{"formula": "Ca3NAs", "sg": "Pnma", "case": "under biaxial strain of +1% in the (010) plane", "xc": "DFT (PBEsol)", "a [angstrom]": 6.712, "lattice constant b [angstrom]": 9.398, "c lattice constant [angstrom]": 6.712, "density ρ [g/cc]": 3.281, "average nearest-neighbor distance ⟨d_NN⟩ [angstrom]": 2.517, "minimum first-shell distance around Ca [angstrom]": 2.366, "experiment": "Ca3NAs (Pnma): a = 6.72, b = 9.534, c = 6.725 Å (powder diffraction, on the paper's own axes)"}
{"formula": "ordered Zr0.5Ti0.5N", "sg": "P4/mmm", "xc": "DFT (PBEsol)", "a [angstrom]": 3.120, "c lattice constant [angstrom]": 4.394, "density ρ [g/cc]": 6.489, "average nearest-neighbor distance ⟨d_NN⟩ [angstrom]": 2.197, "minimum first-shell distance around Zr [angstrom]": 2.197, "maximum distance from Zr to its first-shell neighbors [angstrom]": 2.206}
{"formula": "W5Mo", "sg": "Cmmm", "xc": "DFT (PBE)", "a [angstrom]": 3.177, "lattice constant b [angstrom]": 4.500, "c lattice constant [angstrom]": 13.50, "density ρ [g/cc]": 17.46, "average nearest-neighbor distance ⟨d_NN⟩ [angstrom]": 2.751}
{"formula": "VNbO4", "sg": "I-4m2", "case": "moments aligned ferromagnetically", "xc": "DFT (PBEsol)", "a [angstrom]": 3.857, "c lattice constant [angstrom]": 9.646, "density ρ [g/cc]": 4.811, "average nearest-neighbor distance ⟨d_NN⟩ [angstrom]": 1.969}
{"formula": "hexagonal gadolinium oxide", "case": "under biaxial strain of -1% in the (0001) plane", "xc": "DFT (PBEsol)", "a [angstrom]": 3.668, "c lattice constant [angstrom]": 5.902, "density ρ [g/cc]": 8.751, "average nearest-neighbor distance ⟨d_NN⟩ [angstrom]": 2.285, "minimum first-shell distance around O [angstrom]": 2.213, "maximum distance from O to its first-shell neighbors [angstrom]": 2.572, "experiment": "unstrained Gd2O3 (Ia-3): density 7630 kg/m³"}
{"formula": "TiVSi2", "sg": "Cmmm", "case": "at 12 GPa", "xc": "DFT (PBE)", "a [angstrom]": 3.404, "lattice constant b [angstrom]": 4.106, "c lattice constant [angstrom]": 7.361, "density ρ [g/cc]": 5.003, "average nearest-neighbor distance ⟨d_NN⟩ [angstrom]": 2.482, "minimum first-shell distance around Ti [angstrom]": 2.556}
{"formula": "moissanite-6H (silicon carbide)", "xc": "DFT (PBEsol)", "a [angstrom]": 3.080, "c lattice constant [angstrom]": 15.12, "density ρ [g/cc]": 3.216, "average nearest-neighbor distance ⟨d_NN⟩ [angstrom]": 1.886, "experiment": "a = 3.081, c = 15.121 Å (6H polytype, single crystal, 300 K, single-crystal XRD), density 3.21 g/cm³ (6H)"}
{"formula": "VW7N8", "sg": "P3m1", "case": "-0.75% uniaxial strain along [0001]", "xc": "DFT (PBEsol)", "a [angstrom]": 5.666, "c lattice constant [angstrom]": 5.640, "density ρ [g/cc]": 15.36, "average nearest-neighbor distance ⟨d_NN⟩ [angstrom]": 2.130, "minimum first-shell distance around W [angstrom]": 2.129, "maximum distance from W to its first-shell neighbors [angstrom]": 2.196}
{"formula": "PtPdNi2Si4", "sg": "Pm", "case": "under biaxial strain of +1.2% in the (100) plane", "xc": "DFT (PBEsol)", "a [angstrom]": 5.284, "lattice constant b [angstrom]": 3.472, "c lattice constant [angstrom]": 11.75, "density ρ [g/cc]": 8.181, "average nearest-neighbor distance ⟨d_NN⟩ [angstrom]": 2.338, "minimum first-shell distance around Pt [angstrom]": 2.408}
{"formula": "HfSi2O6", "sg": "C222", "case": "uniaxial strain ∥ [010]: +1%", "xc": "DFT (PBE)", "a [angstrom]": 5.206, "lattice constant b [angstrom]": 10.00, "c lattice constant [angstrom]": 5.986, "density ρ [g/cc]": 3.523, "average nearest-neighbor distance ⟨d_NN⟩ [angstrom]": 1.665, "minimum first-shell distance around Hf [angstrom]": 1.949}
{"formula": "BaAl4", "sg": "I4/mmm", "case": "under biaxial strain of +1.5% in the (001) plane", "xc": "DFT (LDA)", "a [angstrom]": 4.544, "c lattice constant [angstrom]": 11.07, "density ρ [g/cc]": 3.563, "average nearest-neighbor distance ⟨d_NN⟩ [angstrom]": 2.827, "minimum first-shell distance around Ba [angstrom]": 3.473, "maximum distance from Ba to its first-shell neighbors [angstrom]": 3.581, "experiment": "unstrained BaAl4 (I4/mmm): density 3.54 g/cm³ (X-ray density); unstrained BaAl4 (body-centred tetragonal BaAl4 type, I4/mmm): a = 4.566, c = 11.278 Å"}
{"formula": "Y2TaNbO8", "sg": "C2", "case": "+2% biaxial strain in the (001) plane", "xc": "DFT (PBEsol)", "a [angstrom]": 7.099, "lattice constant b [angstrom]": 11.12, "c lattice constant [angstrom]": 5.058, "density ρ [g/cc]": 6.496, "average nearest-neighbor distance ⟨d_NN⟩ [angstrom]": 1.958, "minimum first-shell distance around Y [angstrom]": 2.300}